| Compound | Symmetry | System | Method | Calculated energy gap [eV] | experiment |
|---|---|---|---|---|---|
| Cd2GeTe4 | I-4 | - | RS-DDH | 1.2 | - |
| AgRhS2 | R-3m | - | DFT (LDA) | 0.5 | - |
| Ag3CaGa2 | Cmmm, orthorhombic | - | r2SCAN-L | 0.0 | - |
| InAl2P3 | I-4m2 | - | DFT (r2SCAN) | 1.9 | - |
| F3Na3O3Te | R3, rhombohedral | pressure: 6 GPa | DFT (r2SCAN) | 3.7 | - |
| Be2CdS2Se | Cmc21 | - | hybrid DFT (HSE06) | 3.6 | - |
| Cd3HgS4Sn4 | Cm, monoclinic | +2% strain along the [001] axis, no transverse cell relaxation | r2SCAN-L | 0.0 | - |
| scheelite-type BaO4W | - | (001) in-plane biaxial strain of -2% | DSH | 8.1 | - |
| CdSe5Zn4 | I-4m2, tetragonal | cell parameters taken from MgZn4Se5 | TPSSh | 1.9 | Cd0.2Zn0.8Se (alloy, zincblende, F-43m): band gap 2.37 eV (film, 300 K, spectroscopic ellipsometry) |
| BaNi3 | R-3m | -2% uniaxial strain along [0001] | DFT (LDA) | 0.0 | - |
| Ga2SeTe2 | Cm, monoclinic | - | DD-r2SCANH | 2.1 | Ga2SeTe2 (defect zincblende, vacancies without long-range order, F-43m): band gap 1.27 eV (optical transmission and reflectance) |
| SiY2 | I4/mcm, tetragonal | - | hybrid DFT (HSE06) | 0.0 | - |
| GaS6Sb2Sc | Pm, monoclinic | - | DD-RSH-CAM | 1.6 | - |
| HgSnSr | P6_3mc, hexagonal | uniaxial strain ε = -1% along [0001] | r2SCAN+SOC | 0.0 | - |
| CsI6SrTl | P312, trigonal | cell parameters taken from CsSrInI6 | M05 | 2.9 | - |
| BiTaS4 | I41/a | - | hybrid DFT (HSE06) | 1.6 | - |